First-principles data

HfO2 [P42/nmc]; AM05; average volume per atom: 10.9 Å³ per atom; vs experiment: HfO2 (P21/c): volume 11.53 Å³/atom (diffraction)